First-principles data

crystal & space group & system & theory & remark & result & observed \\
\hline
CdHg3Zn4Se8 & P3m1 & - & SevenNet-0 (machine-learned potential) & - & elastic constant C44 11.82 GPa; Poisson's ratio (Hill average) 0.365; longitudinal speed of sound in a polycrystal 3.283 km/s; transverse speed of sound in a polycrystal 1.513 km/s; elastic Debye temperature 169.2 K & - \\
rhombohedral KLa2NbO6 & R3, rhombohedral & - & DFT (r2SCAN) & doubtful & electron effective mass 3.58 electron masses & - \\
monoclinic NbSnPt2S8 & P2/m, monoclinic & - & rVV10 & - & volume 21 Å³ per atom & - \\
TiZr5N5 & C2/m & - & DFT (r2SCAN) & - & density 6.808 g/cm³; mean distance to the nearest neighbour 2.215 Å; lattice constant a 10.12 Å; lattice constant b 4.569 Å; lattice constant c 6.400 Å; β of the conventional cell 108.8 ° & - \\
ZrCrIr6 & P4/mmm & on the lattice of VCrIr6 & DFT (r2SCAN) & - & density of states within about 0.2 eV of the Fermi level 0.628 states/eV per atom; spin polarisation near the Fermi level 24.72 %; largest spin moment on one atom 2.021 μB & - \\
Ca3In4O9 & R32 & - & SevenNet-l3i5 (machine-learned potential) & - & formation energy -2.0 eV per atom & - \\
trigonal TiRuAl3 & P3m1, trigonal & - & r²SCAN+rVV10 & - & reflectance at 589 nm 47.21 %; refractive index at 589 nm 3.252; extinction coefficient at 589 nm 2.561; refractive index at 193 nm 1.678; extinction coefficient at 193 nm 2.441 & - \\
dhcp palladium & P6_3/mmc, hexagonal & - & PET-MAD-S 1.6 (machine-learned potential) & - & bulk modulus 171 GPa & Pd (fcc, Fm-3m): bulk modulus = 180.8 GPa \\
cubic Ca2CdSn & Fm-3m, cubic & - & AM05 & - & volume 27 Å³ per atom & - \\
orthorhombic Zr2BAs & Cmcm, orthorhombic & - & r²SCAN+SOC & - & formation energy -0.9 eV per atom & - \\
tetragonal W5Ta & P4/mmm, tetragonal & (001) biaxial strain, ε = +1% & DFT (r2SCAN) & - & density of states within about 0.2 eV of the Fermi level 0.354 states/eV per atom; energy relative to the unstrained cell 5.017 meV/atom; mean in-plane stress, positive in tension 4.953 GPa & - \\
tetragonal HfCoC2 & P4/nmm, tetragonal & - & DFT (r2SCAN) & - & reflectance at 589 nm 45.98 %; refractive index at 589 nm 3.396; refractive index at 193 nm 1.952 & - \\
trigonal ZrSn2Te6 & P-31c, trigonal & - & DFT (LDA) & - & density of states within about 0.4 eV of the Fermi level 0.707 states/eV per atom & - \\
rhombohedral arsenic(III) telluride & - & - & rev-vdW-DF2 & - & volume 28 Å³ per atom & As2Te3 (C2/m): volume = 28.35 Å³/atom (300 K, diffraction) \\
trigonal InAl3SbAs3 & P3m1, trigonal & - & MS-B86bl & - & formation energy -0.3 eV per atom & - \\
orthorhombic KAu2AsO4 & I222, orthorhombic & - & hybrid DFT (HSE06) & - & volume 18 Å³ per atom & - \\